Computed values

Formula; Symmetry; Functional; Remark; Volume [Å^3/atom]; lab value
Zn4SiGe3O12; R3; DFT-PBEsol; -; 9; -
rhombohedral LiErS2; R-3m; DFT-PBEsol; -; 19; -
monoclinic TiGeN2O; Cc; MACE-MPA-0+D3(BJ) (machine-learned potential); -; 15; -
tetragonal TaNb4Ga3; I4/mcm; DFT-r2SCAN; -; 17; -
La2Ir6Zn; P-3m1; DFT-PBEsol; -; 18; -
monoclinic Zr2N2O; C2/m; DFT-HSE06; -; 14; -
orthorhombic Co3RhCu4Al8; Imm2; DFT-r2SCAN; -; 12; -
monoclinic tin sesquisulfide (Sn2S3); C2/m; rev-vdW-DF2; -; 23; Sn2S3 (Pnma): volume 23.34 Å³/atom (diffraction)
tetragonal Hf4NbC2N3; I4mm; DFT-PBEsol; -; 12; -
orthorhombic ScTa2Ru; Immm; MACE-MPA-0 (machine-learned potential); -; 17; -
tetragonal Hf4PdCu; P4/mmm; PET-MAD-S 1.6 (machine-learned potential); -; 19; -
Bi2Te2O; C2/m; SevenNet-l3i5+D3(BJ) (machine-learned potential); -; 27; -
rhombohedral ZnNbF6; R-3; PET-MAD-S 1.6 (machine-learned potential); -; 13; -
tetragonal TiCuSn4; P4/mcc; MACE-MPA-0 (machine-learned potential); -; 21; -
monoclinic TaCrMo4C4; P2/m; r2SCAN+rVV10; -; 11; -
hexagonal cesium vanadium trichloride; P63/mmc; DFT-r2SCAN; not the ground state; 28; volume 27.28 Å³/atom (diffraction)
tetragonal BeZnSiGeAs4; I-4; Hartree-Fock; -; 21; -
orthorhombic Zr3GaSe; Cmcm; DFT-PBEsol; -; 21; -
monoclinic PtSSe; Cm; rVV10; -; 21; -
orthorhombic magnesium metastannate (MgSnO3); Cmcm; SevenNet-0 (machine-learned potential); -; 11; -
orthorhombic Zn3Se2Te; F222; DFT-PBEsol; -; 24; -
trigonal BaMgAu2Al2; P-3m1; DFT-PBEsol; -; 23; -
orthorhombic Zr4Ir3PtGa2Al2; Imm2; DFT-PBEsol; -; 17; -
Sr2CaI6; C2/m; PET-MAD-S 1.6+D3(BJ) (machine-learned potential); -; 43; -